{"formula": "lanthanum osmium germanide LaOs₄Ge₆", "sg": "No. 121", "xc": "DFT-r2SCAN", "heat of formation [eV atom⁻¹]": -0.25}
{"formula": "Ti2FeIrSb2", "sg": "R3m", "xc": "DFT-r2SCAN", "ρ_calc [g cm⁻³]": 8.76, "energy relative to competing phases [meV per atom]": 34, "cohesive energy [eV atom⁻¹]": 5.00, "electronic density of states at the Fermi level N(EF) [per eV per atom]": 0.39}
{"formula": "Ca₂NiAl₄Sn₂ intermetallic", "sg": "No. 139", "xc": "DFT-r2SCAN", "bulk modulus [GPa]": 64}
{"formula": "Ti₅Mo₃ intermetallic", "sg": "No. 25", "case": "pH: 7", "xc": "a Pourbaix diagram (r2SCAN, with tabulated energies of ions and oxides)", "ΔG_pbx (pH 7, 1.23 V) [eV atom⁻¹]": 8.51, "dissolved plus gaseous atom fraction on an O- and H-free basis (pH = 7, E = 1.23 V) [%]": 38, "PBR based on oxygen-containing solid products (pH 7, 1.23 V)": 1.2}
{"formula": "Hf₂Ga₃ intermetallic", "sg": "No. 43", "case": "interstitial O", "xc": "DFT-r2SCAN", "binding energy of an extra oxygen atom to the host lattice [eV]": 2.84, "volume change on inserting one O atom [Å3]": 10.5, "change in total cell magnetisation on addition of one oxygen atom [Bohr magnetons]": 0.00}
{"formula": "Fe₄Ni intermetallic", "sg": "No. 69", "xc": "DFT-r2SCAN", "heat of formation [eV atom⁻¹]": -0.02}
{"formula": "Ni(VO)₂(PO₄)₂·4H₂O", "sg": "No. 87", "xc": "r2SCAN+U", "remark": "the magnetic order is undecided", "net magnetization [μB per atom]": 0.15}
{"formula": "Lu8Y7MoO24", "sg": "P-3m1", "case": "(0001) surface", "xc": "DFT-r2SCAN", "remark": "may be polar", "γ_surf [J/m2]": 1.33}
{"formula": "terbium mercury selenide Tb₅HgSe₄", "sg": "No. 87", "case": "(100)-oriented surface", "xc": "r2SCAN+rVV10", "γ_surf [J/m2]": 1.06}
{"formula": "Sc₄O₄Se₃", "sg": "No. 38", "xc": "r2SCAN+rVV10", "heat of formation [eV atom⁻¹]": -2.94}
{"formula": "Mn3Pt5", "sg": "Cmmm", "case": "(221) surface", "xc": "DFT-r2SCAN", "DFT-r2SCAN CO adsorption energy [eV]": -1.621}
{"formula": "K3NpO4(O2)", "sg": "P21/c", "xc": "DFT-r2SCAN", "computed energy gap [eV]": 1.33}
{"formula": "RbGaSn₃ intermetallic", "sg": "No. 107", "xc": "r2SCAN+rVV10", "relative area of the {001} form in the equilibrium morphology [%]": 3.8}
{"formula": "Sr2PdZn", "sg": "Amm2", "xc": "r2SCAN+rVV10", "V/N [A^3/atom]": 28.8}
{"formula": "Sr₂TaO₃N", "sg": "No. 71", "xc": "evGW0", "computed energy gap [eV]": 2.30}
{"formula": "beta-NaFeO2-type magnesium silicon nitride", "case": "gap: HSE06", "xc": "the Bethe-Salpeter equation (on r2SCAN's bands, from HSE06's gap)", "first bright exciton energy (based on the HSE06 gap) [eV]": 5.79}
{"formula": "K₂Cu(C₂H₃O₂N₃)₂·4H₂O", "sg": "No. 14", "xc": "DFT-HSE06", "computed lowest direct bandgap [eV]": 4.97}
{"formula": "(210)-oriented Heusler Co₂TiAl surface", "xc": "DFT-r2SCAN", "γ_surf [J/m2]": 2.89}
{"formula": "CdCN2", "sg": "R-3m", "xc": "B3LYP", "computed lowest direct bandgap [eV]": 3.89, "ρ_calc [g cm⁻³]": 4.60, "energy relative to competing phases [meV per atom]": 87}
{"formula": "cadmium zinc oxide Cd₄ZnO₅", "sg": "No. 36", "xc": "DFT-HSE06", "heat of formation [eV atom⁻¹]": -1.12}
{"formula": "bismuth zirconium telluride BiZr₄Te₃", "sg": "No. 187", "xc": "DFT-r2SCAN", "bulk modulus [GPa]": 96}
{"formula": "thorium nickel boride ThNi₄B", "sg": "No. 191", "xc": "DFT-r2SCAN", "net magnetization [μB per atom]": 0.00}
{"formula": "copper indium oxide Cu₃In₃O₈", "sg": "No. 14", "xc": "DFT-r2SCAN", "ρ_calc [g cm⁻³]": 6.50, "energy relative to competing phases [meV per atom]": 32, "cohesive energy [eV atom⁻¹]": 4.26}
{"formula": "CaMgP₂O₇ (calcium magnesium pyrophosphate)", "sg": "No. 2", "xc": "r2SCAN+U", "Wulff shape elongation": 1.158, "flatness of the Wulff construction": 1.44, "surface area fraction of the dominant form on the equilibrium crystal shape [%]": 27, "weighted surface energy γ̄ (Wulff shape) [J/m2]": 0.56, "formation energy of a 5-nanometer particle [eV atom⁻¹]": -2.925, "sphericity of the equilibrium crystal shape": 0.85}
{"formula": "BaCu6P2", "sg": "P4/mmm", "xc": "DFT-r2SCAN", "computed energy gap [eV]": 0.00}
{"formula": "lithium magnesium cadmium phosphide Li₂MgCdP₂", "sg": "No. 115", "xc": "evGW0 from r2SCAN", "minimum direct band gap (evGW0) [eV]": 2.63}
{"formula": "lithium scandium indium nitride LiSc₃₆In₁₈N₁₈", "sg": "No. 187", "case": "no spin", "xc": "DFT-r2SCAN", "ρ_calc [g cm⁻³]": 5.26, "cohesive energy [eV atom⁻¹]": 5.08, "electronic density of states at the Fermi level N(EF) [per eV per atom]": 0.537}
{"formula": "barium molybdenum oxide Ba₃Mo₂O₉", "sg": "No. 167", "xc": "DFT-HSE06", "computed lowest direct bandgap [eV]": 4.27}
{"formula": "Sr₂Ga intermetallic", "sg": "No. 62", "xc": "r2SCAN+rVV10", "G-modulus [GPa]": 13, "modulus of elasticity in tension [GPa]": 32}
{"formula": "zirconium aluminum germanide Zr₂AlGe", "sg": "No. 11", "xc": "DFT-r2SCAN", "bulk modulus [GPa]": 124}
{"formula": "BaNiZn2", "sg": "Cmcm", "xc": "DFT-r2SCAN", "V/N [A^3/atom]": 21.5}
{"formula": "Bi₂Mn₁₃Ga₄Si₂O₂₈", "sg": "No. 12", "xc": "r2SCAN+U", "V/N [A^3/atom]": 12.1}